PET-OMat-S (machine-learned potential) predicts that L10 CoPt has an incompressibility of 152 GPa. PBE+D3(BJ) gives PtS4Sn (space group #164) an incompressibility of 46 GPa. PBE gives MoN2V (space group #166) (remark: doubtful) an incompressibility of 322 GPa. r2SCAN predicts that Ga4AsSb3 (space group P-43m) has an incompressibility of 57 GPa. PBE gives beta-tin Si (space group I41/amd) an incompressibility of 107 GPa. Measurements on Si (Fd-3m) find a bulk modulus of 97.9 GPa (298 K, adiabatic, Voigt-Reuss-Hill average). PBEsol predicts that LiMgP (space group #129) has an incompressibility of 60 GPa. EAM (force field) predicts that Co3CuNi4 (space group #156) has an incompressibility of 162 GPa. GFN1-xTB (tight binding) gives Al4AsP3 (space group #160) an incompressibility of 69 GPa. PBE predicts that HfTiN2 (space group P4/mmm) has an incompressibility of 270 GPa. SevenNet-l3i5+D3(BJ) (machine-learned potential) gives InN2Sc (space group #227) an incompressibility of 181 GPa. PET-OMat-S (machine-learned potential) predicts that CoFeNiPt (space group #47) has an incompressibility of 178 GPa. PET-OMAD-S (machine-learned potential) predicts that SeTe6Zn7 (space group #166) has an incompressibility of 63 GPa. PBEsol gives SrSnP (space group P4/nmm) an incompressibility of 46 GPa. PBE+D4 predicts that RbLi2Sb (space group Fm-3m) has an incompressibility of 25 GPa. PBEsol predicts that ScY2AlO6 (space group R3) has an incompressibility of 169 GPa. PET-OMAD-S (machine-learned potential) predicts that Cu3Se4Ta (space group #215) has an incompressibility of 36 GPa. MACE-MPA-0 (machine-learned potential) gives Pt2CuIn (space group P4/mmm) an incompressibility of 162 GPa. EAM (force field) predicts that Fe2Pd3Pt3 (space group #99) has an incompressibility of 231 GPa. PBE gives rock-salt NTi an incompressibility of 276 GPa. Experiment gives it a bulk modulus of 318 GPa (rock-salt). PBEsol predicts that rock-salt SeY (space group #225) has an incompressibility of 88 GPa. In the lab, SeY (Fm-3m) shows a bulk modulus of 82 GPa (powder, high-pressure energy-dispersive XRD). PET-OMat-S (machine-learned potential) gives hcp Fe an incompressibility of 206 GPa. Experiment gives Fe (Im-3m) a bulk modulus of 173 GPa (single crystal, from single-crystal elastic constants). PET-OMat-S (machine-learned potential) predicts that As2FeV (space group #164) has an incompressibility of 127 GPa. PBE gives Cd3SeTe2 (space group #44) (at the lattice parameters of Hg3SeTe2) an incompressibility of 34 GPa. PET-OMAD-S (machine-learned potential) predicts that B2 AuMg (space group Pm-3m) has an incompressibility of 86 GPa. LDA predicts that HfSiO4 (space group Cmmm) has an incompressibility of 274 GPa. revPBE predicts that B1 HfN has an incompressibility of 261 GPa. In the lab, it shows a bulk modulus of 306 GPa (rock salt). MACE-MPA-0 (machine-learned potential) predicts that CoNiPtSi6 (space group #156) has an incompressibility of 162 GPa. rev-vdW-DF2 predicts that HfS4Sn (space group #164) has an incompressibility of 40 GPa. MACE-MPA-0 (machine-learned potential) predicts that AuBi2PtSn6 (space group #5) has an incompressibility of 50 GPa. PBE+D3(BJ) gives InBNP (space group P-6m2) an incompressibility of 66 GPa. SevenNet-0 (machine-learned potential) predicts that AlO8Sc3Zn2 (space group #166) has an incompressibility of 151 GPa. PET-OMat-S (machine-learned potential) gives GaInP2 (space group #156) (at the lattice parameters of InGaAs2) an incompressibility of 33 GPa.